First-principles data

K3AuO in Pm-3m, at 3 GPa | r2SCAN | length of lattice vector a: 5.046 Å | crystal density: 4.269 g/cm³ | avg. NN distance r_NN: 2.732 Å | distance from potassium to the closest atom in its first coordination shell: 2.523 Å | longest K–neighbour distance in the first coordination sphere: 2.523 Å | (V − V_0)/V_0: -10.13 %; vs measured: K3AuO (Pm-3m) at ambient pressure: a = 5.24 Å (X-ray diffraction)
NaNCO in R3m, at 5 GPa | r2SCAN | (V − V_0)/V_0: -12.12 %
cubic Ca3NSb in Pm-3m, under uniaxial strain of +1.6% in the [001] direction, other dimensions fixed | TASK | electron band mass: 0.27 m0
zinc-blende CdS in F-43m, +2.4% biaxial strain in the (001) plane | PBEsol (remark: doubtful) | E(ε) − E(0): 3.802 meV per atom
cubic niobium iron antimonide (NbFeSb) in F-43m | PBEsol | bulk modulus B_0: 184 GPa
rhombohedral ordered YSc0.5In0.5N2 in R-3m | PET-OMat-S (machine-learned potential) | elastic stiffness constant C44: 83.32 GPa | Poisson's ratio (Voigt–Reuss–Hill average): 0.253 | isotropic aggregate V_P: 6.943 km/s | shear sound speed (polycrystalline): 3.991 km/s | Debye characteristic temperature from elastic data: 554.5 K
cubic PtIn2 in Fm-3m | LDA | formation energy from the elements: -0.51 eV per atom
tetragonal Rb3TaO8 in I-42m | LDA | formation energy from the elements: -1.73 eV per atom
cubic Ca3PbSe4 in Pm-3m | PBEsol | average volume per atom: 26.2 Å3/atom
trigonal LaAl2As2 in P-3m1 | PBEsol (remark: without LO-TO splitting) | top zone-centre optical mode: 292 cm^-1
body-centered cubic lithium, +0.8% biaxial strain parallel to (001) | rev-vdW-DF2 | average volume per atom: 20.3 Å3/atom; vs measured: unstrained Li (Im-3m): volume 21.63 Å³/atom (293 K, diffraction)
NaCl-type yttrium monosulfide, (001) in-plane biaxial strain of +1.6%, no out-of-plane cell relaxation | PET-OMAD-S (machine-learned potential) | E(ε) − E(0): 8.009 meV per atom | half-trace of the in-plane stress tensor (compression negative): 3.776 GPa
tetragonal Ti2CN in P4/mmm | PBEsol | ρλ figure of merit for basal-plane transport: 9.277 10⁻¹⁶ Ω m² | product of resistivity and electron mean free path along the c direction: 8.938 10⁻¹⁶ Ω m²
hexagonal VMo3N4 in P-6m2 | PBEsol | N(E) within ~0.2 eV of E_F: 0.465 states/eV per atom | G_Hill: 213.2 GPa | E_Hill: 537.4 GPa | elastic stiffness constant C11: 666.8 GPa | elastic stiffness constant C12: 186.0 GPa | elastic stiffness constant C13: 214.1 GPa
gallium phosphide (GaP) | WC+SOC | computed energy gap: 1.42 eV; vs measured: band gap 2.26 eV (zinc blende, indirect)
MgZnO2 in P-4m2, +1.6% biaxial strain in the (100) plane | r2SCAN | computed energy gap: 2.38 eV; vs measured: MgZnO2 (alloy, P63mc): band gap 4.5 eV (film)
tetragonal YScIn2N4 in I-4m2 | r2SCAN (remark: doubtful) | direction-averaged hole mass m_h (harmonic mean): 0.818 m0
cubic PdRuGe in F-43m | r2SCAN | N(E) within ~0.2 eV of E_F: 0.745 states/eV per atom | average electron speed at the Fermi level: 4.895 10⁵ m/s | G_Hill: 53.58 GPa | E_Hill: 146.8 GPa | Poisson's ratio (Voigt–Reuss–Hill average): 0.370 | isotropic aggregate V_P: 5.147 km/s
trigonal CdBeSSe in P3m1 | PBEsol (remark: without LO-TO splitting) | top zone-centre optical mode: 514 cm^-1
tetragonal GaBAs2 in P-4m2 | PBE+D4 (remark: doubtful: the cell and its end members may not have kept one structure) | mixing energy relative to GaAs and BAs in the F-43m structure: 185.2 meV per atom
tetragonal InBSb2 in P-4m2 | LDA | G_Hill: 30.22 GPa | E_Hill: 78.97 GPa | elastic stiffness constant C11: 102.3 GPa | elastic stiffness constant C12: 42.46 GPa | elastic stiffness constant C13: 52.15 GPa | elastic stiffness constant C33: 117.6 GPa
Ga2AlN3 in I-4m2, +1% biaxial strain in the (001) plane, other dimensions held | PBEsol | E(ε) − E(0): 2.326 meV per atom
AgCuSn2 in P3m1 | WC (remark: doubtful) | average electron speed at the Fermi level: 9.009 10⁵ m/s
rhombohedral PbSnS2 in R-3m | HSE06@PBE (remark: doubtful: the step to a band edge, which was taken from another method's bands, may not hold here) | computed energy gap: 0.00 eV; vs measured: PbSnS2 (Pnma): optical gap 1.05 eV